## WPt3 (P4/mmm)
BEEF-vdW results
average volume per atom: 15.8 Å^3/atom

## Si5Sn (I-4m2)
r2SCAN meta-GGA results
average volume per atom: 22.2 Å^3/atom

## Sc3Bi2Se (Immm)
DFT (PBEsol) results
average volume per atom: 24.0 Å^3/atom

## WRuN (C2/m)
r²SCAN+SOC results
average volume per atom: 11.5 Å^3/atom

## Li3PSe4 (I-42m)
r²SCAN+D3(BJ) results
average volume per atom: 22.3 Å^3/atom

## FeGa (Cmcm)
r²SCAN+rVV10 results
remark: not the ground state
average volume per atom: 13.1 Å^3/atom
measured: FeGa (R-3m): volume 13.33 Å³/atom (diffraction)

## BiSb3O8 (C2), (001) plane strained biaxially by +3%
r2SCAN meta-GGA results
average volume per atom: 13.4 Å^3/atom

## Pt3S2O2Te2 (Cm)
optPBE-vdW results
average volume per atom: 18.2 Å^3/atom

## Cd3MgSeTe3 (R3m)
r2SCAN meta-GGA results
average volume per atom: 33.1 Å^3/atom

## infinite-layer CaCuO2, (110) plane strained biaxially by +0.8%
PET-OMat-S (machine-learned potential) results
average volume per atom: 12.2 Å^3/atom

## Ba4SrAu2S7O (Cm), (100) plane strained biaxially by -1.5%
DFT (PBEsol) results
average volume per atom: 25.0 Å^3/atom

## Ti3C2 (R3m)
DFT (PBEsol) results
average volume per atom: 11.8 Å^3/atom

## Cd2SnS2Te (P3m1)
DFT-LDA results
average volume per atom: 22.4 Å^3/atom

## Ba2Au4AlGaGe2 (C222)
rev-vdW-DF2 results
average volume per atom: 23.6 Å^3/atom

## CoNiB (Fmmm)
DFT (PBEsol) results
average volume per atom: 8.4 Å^3/atom

## ZrSnO4 (Cmmm)
optB88-vdW results
average volume per atom: 12.8 Å^3/atom

## ordered ZnS0.6Te0.4 (C2), -3% uniaxial deformation along [010]
HSE06 hybrid DFT results
average volume per atom: 23.0 Å^3/atom

## Re3Sn (Pm-3n)
r2SCAN meta-GGA results
average volume per atom: 16.0 Å^3/atom

## KVTe3 (C2221)
r2SCAN meta-GGA results
average volume per atom: 31.6 Å^3/atom

## BaMgAsCl (P4/nmm)
DFT (PBEsol) results
average volume per atom: 26.6 Å^3/atom

## LaZrCu2Sb2 (P-3m1)
HSE06 hybrid DFT results
average volume per atom: 21.7 Å^3/atom

## InS (Pnnm), +1% biaxial strain in the (100) plane
r²SCAN+rVV10 results
average volume per atom: 23.7 Å^3/atom
measured: unstrained InS (Pnnm): volume 23.29 Å³/atom (diffraction)

## FePd2Cu (P4/mmm), -0.75% uniaxial deformation along [001]
optPBE-vdW results
average volume per atom: 14.0 Å^3/atom

## NbIrCo (P63/mmc), +3.6% uniaxial deformation along [11-20]
DFT-LDA results
average volume per atom: 13.7 Å^3/atom

## Mg3SnO (Pm-3m)
r2SCAN meta-GGA results
average volume per atom: 16.4 Å^3/atom

## NbO (Pm-3m), +0.5% uniaxial deformation along [111]
HSE12s results
average volume per atom: 12.3 Å^3/atom
measured: unstrained NbO (Pm-3m): volume 12.44 Å³/atom (diffraction)

## Pb4S3Se (C2/m)
DFT (PBEsol) results
average volume per atom: 26.4 Å^3/atom

## CaZrCu2 (P4/mmm)
AM05 results
average volume per atom: 19.0 Å^3/atom

## Co2B (I4/mcm), P = 8 GPa
PET-OMat-S (machine-learned potential) results
average volume per atom: 8.4 Å^3/atom
measured: Co2B (I4/mcm) at ambient pressure: volume 8.85 Å³/atom (diffraction)

## pyrite-type NiP2
PET-OMAD-S (machine-learned potential) results
average volume per atom: 13.1 Å^3/atom
measured: NiP2 (C2/c): volume 14.59 Å³/atom (diffraction)

## AuGeP2 (I-42d)
r2SCAN meta-GGA results
average volume per atom: 20.7 Å^3/atom

## BeCu2GeSe2S2 (C2)
r²SCAN+rVV10 results
average volume per atom: 18.4 Å^3/atom